At the r2SCAN level, Ga1 Sr1 Zn1 (P6̄m2) shows a calculated density of 4.95 g/cm^3, an energy relative to competing phases of 13 meV atom⁻¹, an E_coh of 2.45 eV atom⁻¹ and a density of states at the Fermi level of 0.60 per eV per atom. According to r2SCAN, Ba2 Gd1 K1 S4 (I4̄2m) has a theoretical energy band gap of 2.65 eV. According to r2SCAN, Al2 Ni5 Si1 (I4/mmm) has a theoretical energy band gap of 0.00 eV. At the HSE06 level, YCuZnAs2 (P3m1) shows a theoretical energy band gap of 0.43 eV. At the PBEsol level, Al3 Co1 O6 (R3) shows a PBEsol (∂P/∂T)_V at 300 K of 3.99 MPa/K. At the PBE level, Mg1 S4 Sm2 (Fd3̄m) shows a calculated density of 4.09 g/cm^3. At the r2SCAN level, Ca2 N2 Ni1 (I4/mmm) shows a shear elastic modulus of 53.6 GPa and an E-modulus of 135 GPa. According to HSE06, Lu2AgCuSe4 (P2/m) has a theoretical minimum vertical gap between the valence and conduction bands of 2.29 eV. At the r²SCAN+rVV10 level, Bi1 F1 Po1 (R3m) shows an E_f of -1.10 eV atom⁻¹. According to r2SCAN, B2 O7 Si2 (Cm) has a magnetic moment of 0.00 Bohr magnetons per atom. According to r²SCAN+U fit to orders, B2 Mn2 Ni1 O6 (Pnn2) (transition: Curie) has a TC^MFA (total-energy mapping) of 72 K, a Curie-Weiss temperature from energy mapping of -71 K, a magnon band width W_mag (fit to spin configurations) of 16 meV and a spin stiffness D (fit to magnetic orderings) of 88 meV Å². According to r2SCAN, Ru2CrGe (Fm-3m) has a largest atomic magnetic moment of 2.34 Bohr magnetons, a μ0M of 0.00 T and an E(lowest non-FM order) − E(FM) of -62 meV per magnetic atom. Experiment gives it an ordered moment of 1.45 μB (powder, for Cr, 5 K, neutron diffraction). According to r2SCAN, Ti2NiAl3 (Cmcm) (remark: the magnetic order is undecided) has a magnetic moment of 0.00 Bohr magnetons per atom. At the r2SCAN level, anti-Th3P4-type La₄Bi₃ shows an E_f of -1.12 eV atom⁻¹. According to r²SCAN+U fit to orders, TiWO4 (I41md) (transition: Curie) has a Curie-Weiss temperature from energy mapping of 228 K and a magnon band width W_mag (fit to spin configurations) of 139 meV. According to r2SCAN, Bi1 Fe3 (Pm3̄m) has a largest atomic magnetic moment of 2.96 Bohr magnetons, a μ0M of 1.63 T, a magnitude of the spin polarisation of the Fermi-level density of states of 26 % and an E(lowest non-FM order) − E(FM) of 120 meV per magnetic atom. At the r²SCAN+U level, Cs2Co2O5 (C2/m) shows a V/N of 17.1 Å³ per atom. At the r²SCAN+D4 level, Ga1 I3 (C2/m) shows an E_f of -0.54 eV atom⁻¹. In experiments on Ga1 I3 (orthorhombic), the formation enthalpy is -238.9 kJ/mol. At the Slack's formula on r²SCAN+rVV10's elastic constants level, RbBe3H7 (P1) shows a Slack-model lattice thermal conductivity κL at 300 K of 2.5 W m⁻¹ K⁻¹. At the r2SCAN level, Cu1 O2 Tb1 (P6₃/mmc) shows a V/N of 15.5 Å³ per atom. At the r²SCAN+U+rVV10 level, Cu1 F5 Mn1 (C2/c) shows an E_f of -2.30 eV atom⁻¹. At the HSE06 level, Li5CuS3 (P3m1) shows a V/N of 14.9 Å³ per atom. At the r2SCAN level, Li4Mn2P3 (Imm2) shows a calculated density of 2.63 g/cm^3, an energy relative to competing phases of 64 meV atom⁻¹, an E_coh of 3.24 eV atom⁻¹ and a density of states at the Fermi level of 0.31 per eV per atom. According to the learned potential PET-MAD, Re1 Ta1 Ti1 (I4mm) has a relative energy ΔE of the lowest-energy competitor found (crystal = 0, energies and relaxed geometries from the same ML force field) of -10 meV atom⁻¹.